Computed values

When Rb3TaTe4 (I-43m) (under biaxial strain of +1.2% in the (001) plane) is calculated with HSE06, the cell volume per atom is 45 Å^3/atom.
We ran PBEsol on Cu3NbS4 (copper niobium sulfide) (I-42m) and found that its C33 is 109.3 GPa, its C44 is 18.06 GPa, its Poisson's ratio from the Hill-averaged bulk and shear moduli is 0.415, its longitudinal sound velocity v_l (polycrystalline) is 4.903 km s⁻¹, its aggregate shear-wave velocity V_S is 1.866 km s⁻¹ and its Debye temperature derived from elastic moduli is 239.6 K.
We ran r²SCAN on Si4Ge3Sn (Pmm2) and found that its cell volume per atom is 23 Å^3/atom.
We ran r2SCAN+D3(BJ) on C5H5Br5 (P21/c) and found that its cell volume per atom is 16 Å^3/atom. As measured, C5H5Br5 (P21/c) has a volume of 16.50 Å³/atom (150 K, diffraction).